Simulation summary

PBEsol predicts that Ni5Ag (No. 123) (fixed Ni5Cu cell) (remark: without LO-TO splitting) has a highest-frequency Γ mode without LO–TO splitting of 340 cm⁻¹.

PBEsol gives MgCd2Zn4O7 (No. 8) (under biaxial strain of +1% in the (001) plane) (remark: without LO-TO splitting) a highest-frequency Γ mode without LO–TO splitting of 532 cm⁻¹.

r2SCAN gives InPS3Se (P1) (remark: without LO-TO splitting) a highest-frequency Γ mode without LO–TO splitting of 543 cm⁻¹.

When unstrained CaO (Fm-3m) is measured, the highest zone-centre phonon is 295 cm⁻¹ (infrared dielectric response). PBEsol gives rock-salt calcia (under biaxial strain of -1% in the (110) plane) (remark: without LO-TO splitting) a highest-frequency Γ mode without LO–TO splitting of 301 cm⁻¹.

HSE06 gives PdGe (palladium monogermanide) (No. 198) (fixed NiGe cell) (remark: without LO-TO splitting) a highest-frequency Γ mode without LO–TO splitting of 293 cm⁻¹.

r2SCAN predicts that ZrTiPt2Si2 (No. 115) (under biaxial strain of -3% in the (001) plane) (remark: without LO-TO splitting) has a highest-frequency Γ mode without LO–TO splitting of 351 cm⁻¹.

GAM predicts that LiOsF6 (No. 149) (remark: without LO-TO splitting) has a highest-frequency Γ mode without LO–TO splitting of 640 cm⁻¹.

MACE-MPA-0 (machine-learned potential) gives Ta3WMo2 (No. 123) (remark: without LO-TO splitting) a highest-frequency Γ mode without LO–TO splitting of 227 cm⁻¹.

PBEsol gives CsRb3Cl8 (No. 8) (fixed CsRb3Br8 cell) (remark: without LO-TO splitting) a highest-frequency Γ mode without LO–TO splitting of 326 cm⁻¹.

PBEsol predicts that SnGeSi (No. 156) (remark: without LO-TO splitting) has a highest-frequency Γ mode without LO–TO splitting of 448 cm⁻¹.

PBEsol predicts that Ca4Ag (I4/m) (remark: without LO-TO splitting) has a highest-frequency Γ mode without LO–TO splitting of 170 cm⁻¹.

r2SCAN+D3(BJ) predicts that Nb3WS8 (No. 12) (remark: without LO-TO splitting) has a highest-frequency Γ mode without LO–TO splitting of 407 cm⁻¹.